## tetragonal Pb2Si5O12 (No. 82)
r2SCAN results
formation energy per atom: -2.58 eV per atom

## orthorhombic Pd2CuH3 (No. 44)
r2SCAN results
formation energy per atom: -0.03 eV per atom

## cubic LuYAu2 (No. 225)
r2SCAN results
formation energy per atom: -0.91 eV per atom

## hexagonal Mg2NiZn3 (No. 194)
r2SCAN results
formation energy per atom: -0.23 eV per atom

## orthorhombic disilicon dinitride oxide (No. 36)
r2SCAN results
formation energy per atom: -1.85 eV per atom
experiment: formation enthalpy -888 kJ/mol (powder, 298.15 K, Knudsen-cell mass spectrometry)

## Li2Zn2Se3 (R-3m)
HSE06+D3 results
formation energy per atom: -1.02 eV per atom

## tetragonal PdHg (No. 129)
r2SCAN results
formation energy per atom: -0.10 eV per atom
experiment: PdHg (P4/mmm): formation enthalpy -11.3 kcal/mol

## orthorhombic HfSbTe (No. 71)
r2SCAN results
formation energy per atom: -0.73 eV per atom

## NbOBrCl (C2)
r2SCAN results
formation energy per atom: -1.93 eV per atom

## hexagonal K4AuBO3 (No. 187)
r2SCAN+rVV10 results
formation energy per atom: -1.59 eV per atom

## orthorhombic Mg5InGa (No. 46)
r2SCAN results
formation energy per atom: -0.12 eV per atom

## Cs2Ag3Cl (P-3m1)
vdW-DF-cx results
formation energy per atom: -0.66 eV per atom

## rhombohedral La2TeI2 (No. 166)
rev-vdW-DF2 results
formation energy per atom: -1.52 eV per atom

## orthorhombic platinum diphosphide (No. 58)
r2SCAN results
formation energy per atom: -0.75 eV per atom

## LiTlSe2 (I-4m2)
r2SCAN+rVV10 results
formation energy per atom: -0.61 eV per atom

## orthorhombic BiCl2F (No. 62)
r2SCAN+rVV10 results
formation energy per atom: -1.69 eV per atom